Calculated properties

Na4H3F (space group #221), -0.5% uniaxial strain along [110]
functional: HSE06@PBE
calculated direct band gap: 5.904 eV

high-temperature V3O5 (space group #15), -2% biaxial strain in the (001) plane
functional: DFT (LDA)
calculated band gap: 0.00 eV
expt.: unstrained V3O5 (P2/c): optical gap 0.62 eV (298 K)

Pb2BiVO6 (space group #123), at 3 GPa
functional: hybrid DFT (HSE06)
remark: not the ground state
maximum site-projected spin moment: 0.771 μ_B

HgBa2Ca2Fe3O8 (space group P4/mmm)
functional: PET-OMat-S (machine-learned potential)
remark: without LO-TO splitting
highest optical phonon frequency at Γ: 581 cm⁻¹

akimotoite (MgSiO3)
functional: DFT-PBEsol
remark: doubtful
hole effective mass (harmonic mean over directions): 2.369 m_e

Fe2CoNi (space group #123)
functional: EAM (force field)
average volume per atom: 11.5 A^3/atom

AgCuIn2Se2S2 (space group P-4), -1.6% biaxial strain in the (100) plane
functional: DFT-PBE
lattice constant c: 11.55 Å
ρ: 5.187 g/cm^3
average nearest-neighbour interatomic distance: 2.450 Å
shortest center-to-vertex distance in the Se coordination polyhedron: 2.467 Å
longest Se–X distance (X = first-shell neighbor): 2.635 Å
ε⊥ (normal to the (100) plane): 2.178 %

AlSbO4 (space group #152), +1.5% biaxial strain in the (0001) plane
functional: DFT-PBE
energy difference ΔE with respect to the unstrained lattice: 0.840 meV atom⁻¹
average in-plane stress (tensile positive): 0.629 GPa

rock-salt CdS (space group Fm-3m)
functional: DFT (LDA)
average volume per atom: 19.1 A^3/atom
expt.: CdS (F-43m): volume 24.81 Å³/atom (diffraction)

Hf2CAs (space group #166)
functional: PET-OMAD-S (machine-learned potential)
remark: without LO-TO splitting
highest optical phonon frequency at Γ: 522 cm⁻¹

Cd3S2Se (space group #5)
functional: PBE+D3(BJ)
remark: doubtful
GH: 19.22 GPa
Hill-averaged Young's modulus: 37.10 GPa
Poisson's ratio (Hill): -0.035
longitudinal acoustic velocity (polycrystalline average): 2.482 km/s
polycrystalline transverse sound velocity: 1.784 km/s
elastic Debye temperature θD: 205.0 K

Al4P3As (space group #38)
functional: GW (G0W0 from PBE)
calculated direct band gap: 2.146 eV

Nb5C2Ge2Sn (space group #160)
functional: DFT (r2SCAN)
DOS within ~0.2 eV of EF: 0.723 states/eV per atom

InP
functional: MACE-MPA-0 (machine-learned potential)
GH: 28.54 GPa
Hill-averaged Young's modulus: 75.22 GPa
C11: 92.91 GPa
C12: 56.73 GPa
C44: 38.75 GPa
Poisson's ratio (Hill): 0.318
expt.: shear modulus 34 GPa, Young's modulus 89 GPa, C11 102.2 GPa (single crystal, 298 K), C12 56.1 GPa (zincblende, 300 K), C44 46 GPa (single crystal, 298 K), Poisson's ratio 0.36

Sr2ZrPbO6 (space group #38)
functional: HSEsol
calculated direct band gap: 2.667 eV

GaSb, +3% uniaxial strain along [110]
functional: DFT-PBE
energy difference ΔE with respect to the unstrained lattice: 5.593 meV atom⁻¹
tension-positive uniaxial stress: 2.050 GPa

simple cubic Sn, at 4 GPa
functional: optB86b-vdW
DOS within ~0.2 eV of EF: 0.537 states/eV per atom
average Fermi velocity: 13.45 10⁵ m/s

Ga2AlAs3 (space group #44), +1.6% biaxial strain in the (001) plane
functional: PBE+D3(BJ)
remark: without LO-TO splitting
highest optical phonon frequency at Γ: 353 cm⁻¹

Ga5AlP6 (space group #21), +2.4% biaxial strain in the (001) plane, other dimensions held
functional: DFT (r2SCAN)
remark: without LO-TO splitting
highest optical phonon frequency at Γ: 422 cm⁻¹

TaMo3S8 (space group P-6m2), +3% biaxial strain in the (0001) plane
functional: DFT (LDA)
DOS within ~0.4 eV of EF: 0.184 states/eV per atom

ZrGe3O8 (space group #21)
functional: DFT-PBE
calculated direct band gap: 2.313 eV

Bi2As2SeTe2S3, two-dimensional structure
functional: PBE0@PBE
remark: doubtful
ionization potential (IP): 6.16 eV

PbAl2TiO6 (space group #123), on the lattice of PbAl2HfO6
functional: SCAN
remark: doubtful
hole effective mass (harmonic mean over directions): 0.411 m_e

TaReSe4 (space group #187)
functional: PBE+D3(BJ)
magnetic moment per atom: 0.06 Bohr magnetons per atom